First-principles data

Within r²SCAN+rVV10+SOC, a Bi-on-In substitution (site 3 of 3) in In7 Te10 (No. 155) (sublattice concentration 1/14) (remark: doubtful: it includes the strain energy of another functional's geometry) is found to have a substitutional energy of 1.30 eV. Within HSE06, the (100) surface of dicopper tin trisulfide (No. 36) (17.0 Å thick film) is found to have an ionization energy of 5.54 eV. As measured, Cu2SnS3 (Cc) has an ionisation energy of 5.18 eV (powder, photoemission yield spectroscopy). Within HSE06, In substituting for Tl in ScTlGeBr6 (P312) (1 in 6) is found to have a computed largest spacing between adjacent energy levels near the Fermi level of 3.468 eV and a computed energy gap between occupied and unoccupied states of 3.468 eV. Ag2 Ga2 Po1 Se3 (No. 5) was studied in r²SCAN+D3(BJ)+SOC, where its computed largest spacing between adjacent energy levels near the Fermi level equals 0.316 eV and its computed energy gap between occupied and unoccupied states equals 0.316 eV. Li2BaSrBi2 (C2/m) was studied in LC-ωPBE, where its compression modulus equals 34 GPa. Within HSE12, a Sn-on-Al substitution (site 2 of 7) in Al11 Hf5 (No. 99) (sublattice concentration 1/22) is found to have a near-Fermi-level density of states (DOS, window half-width ≈ 0.4 eV) of 0.268 states/eV per atom. Within EAM (force field), the (110) surface of Au4 Ta1 (No. 139) (4.1 Å thick film) is found to have a surface energy per unit area of 1.20 J m-2. Ir1 Ni1 O4 (No. 13) was studied in PBEsol (remark: doubtful), where its cell volume per atom equals 9.6 A^3/atom.